Calculated properties

Q: What does PBE give for Ga<sub>8</sub>Te<sub>2</sub>Se<sub>3</sub>S<sub>3</sub> (P3m1, trigonal)?
A: The calculated band gap is 0.25 eV.

Q: What does PBE+D3(BJ) give for MoSeTe (R3m, rhombohedral) (+2% biaxial strain in the (0001) plane)?
A: The calculated band gap is 0.49 eV.

Task: estimate the SCAN result for CsLaHf<sub>2</sub>O<sub>6</sub> (P4/mmm, tetragonal).
Answer: calculated band gap 3.69 eV

Q: What does HSE06 give for PbGe<sub>3</sub>Se<sub>4</sub> (Cm, monoclinic) (-1% biaxial strain in the (010) plane)?
A: The calculated band gap is 0.51 eV.

Q: What does PBE give for hcp iridium (P6<sub>3</sub>/mmc, hexagonal) (+3% biaxial strain in the (11-20) plane, other dimensions held)?
A: The calculated band gap is 0.00 eV.
Experiment gives unstrained Ir (Fm-3m) a band gap of 0 eV (a metal, no gap).

Task: estimate the HSE06 result for TiSn<sub>3</sub>S<sub>8</sub> (R-3m, rhombohedral) (+3% uniaxial strain along [11-20]).
Answer: calculated band gap 1.18 eV

Task: estimate the RPBE result for W2MoO9 (Cmmm) (-2.25% uniaxial strain along [010]).
Answer: calculated band gap 0.32 eV

Task: estimate the PBEsol result for NiAgAl2 (R3m) (+3% biaxial strain in the (0001) plane, other dimensions held).
Answer: calculated band gap 0.00 eV

Q: What does HSE06 give for WMo<sub>3</sub>Se<sub>4</sub>Te<sub>4</sub> (P3m1, trigonal)?
A: The calculated band gap is 0.83 eV.

Q: What does HSE06@PBE give for Ba<sub>2</sub>LiGaO<sub>4</sub> (P4/mmm, tetragonal)?
A: The calculated band gap is 3.14 eV.

Task: estimate the LDA result for InTe (indium monotelluride) (P-6m2, hexagonal).
Answer: calculated band gap 0.00 eV
Experimentally, InTe (tetragonal TlSe-type, I4/mcm) has a band gap of 0.4 eV (77 K, scanning tunnelling spectroscopy).

Q: What does PBE give for InGaAsSb (Pmm2, orthorhombic) (at 2 GPa)?
A: The calculated band gap is 0.00 eV.

Task: estimate the PBE+D3(BJ) result for BiI3 (P-3) (+3.6% biaxial strain in the (0001) plane, other dimensions held).
Answer: calculated band gap 2.36 eV
Measurements on unstrained BiI3 (rhombohedral, R-3) find a band gap of 1.78 eV (indirect).

Task: estimate the r2SCAN result for cubic rubidium manganese trifluoride (remark: doubtful).
Answer: calculated band gap 3.74 eV

Task: estimate the PBEsol result for TlLuS<sub>2</sub> (R-3m, rhombohedral) (+2% uniaxial strain along [0001]) (remark: doubtful).
Answer: calculated band gap 0.96 eV

Task: estimate the PBE result for SbAgSn<sub>2</sub>In<sub>2</sub> (P-6m2, hexagonal).
Answer: calculated band gap 0.00 eV

Q: What does PBE give for an atomically thin sheet of CuF<sub>2</sub> (cupric fluoride) (remark: doubtful)?
A: The calculated band gap is 0.75 eV.

Q: What does PW91 give for NaCrSe2 (R-3m) (+1% biaxial strain in the (0001) plane)?
A: The calculated band gap is 0.71 eV.

Q: What does PBE give for Cd<sub>2</sub>SSe (Cm, monoclinic)?
A: The calculated band gap is 0.72 eV.

Task: estimate the r²SCAN+D4 result for Ga<sub>3</sub>AlO<sub>6</sub> (R3, rhombohedral) (+1.6% biaxial strain in the (0001) plane, other dimensions held).
Answer: calculated band gap 3.90 eV
As measured, Al0.5Ga1.5O3 (alloy, monoclinic beta, C2/m) has a band gap of 5.15 eV (film, XPS energy loss onset).

Task: estimate the GLLB-SC result for BAsO<sub>4</sub> (boron arsenate) (P2<sub>1</sub>, monoclinic) (at 15 GPa).
Answer: calculated band gap 6.88 eV

Q: What does PBE give for MnP-type NiSi (Pnma) (at 4 GPa)?
A: The calculated band gap is 0.00 eV.
Measurements on NiSi (Pnma) at ambient pressure find a band gap of 0 eV (metallic, no gap).

Q: What does PBE give for cuprous bromide-IV (+0.75% biaxial strain in the (001) plane) (remark: doubtful: the cell may not be fully relaxed)?
A: The calculated band gap is 0.89 eV.
Measurements on unstrained CuBr (cubic, F-43m) find a band gap of 2.94 eV (293 K).

Task: estimate the PBEsol result for HfNb<sub>2</sub>VC<sub>4</sub> (R3m, rhombohedral).
Answer: calculated band gap 0.00 eV